DFT results

| compound | space group | case | measured | method | volume [Å³ per atom] |
|---|---|---|---|---|---|
| GeSi3O8 | P3 | +2% isotropic strain within the (10-10) plane | - | PET-OMat-S (machine-learned potential) | 17.2 |
| Al3Ni2 | R-3m | -1% uniaxial strain along [0001] | - | PBE | 13.7 |
| RuW2NbO8 | Cmmm | under 12 GPa pressure | - | PBEsol | 10.6 |
| TiO2(B) | C2/m | - | TiO2 (P42/mnm): volume 10.41 Å³/atom (diffraction) | MACE-MPA-0 (machine-learned potential) | 12.3 |
| Al6Ga2P7N | Cm | - | - | PBE | 19.3 |
| ZnGeAl | P4mm | - | - | PBE | 18.2 |
| Ni2AsSb | P-6m2 | at 8 GPa | - | PBEsol | 14.6 |
| rhombohedral BiFeO3 | R3c | +2.4% biaxial strain in the (0001) plane | unstrained BiFeO3 (R3c): volume 12.48 Å³/atom (diffraction) | PBEsol | 12.4 |
| AuNiPdSn | P3m1 | - | - | PET-OMat-S (machine-learned potential) | 18.6 |
| GeSb2S4 | R3m | +1.5% isotropic strain within the (0001) plane | - | rev-vdW-DF2 | 23.5 |
| B2 NiZn | - | - | volume 12.30 Å³/atom (diffraction) | PBEsol | 11.4 |
| In4Sb3P | P-43m | - | - | LDA | 31.4 |
| NaPtVF6 | P42nm | - | - | PBE+U | 14.0 |
| Ni4AgCuSn2 | R-3m | - | - | PBE | 14.2 |
| δ-Al3Pd2 | - | - | - | SevenNet-l3i5 (machine-learned potential) | 16.3 |
| BaPbZr2O6 | Pmm2 | -1.5% isotropic strain within the (001) plane | - | LDA | 14.0 |